DFT results

SnO (Pmn21, orthorhombic), two-dimensional (2D) nanosheet, 2-layer | HSE06@PBE | theoretical E_gap 2.8 eV; vs measured: SnO (P4/nmm): optical gap 4.2 eV (nanostructure, 1 layer, electron energy-loss onset)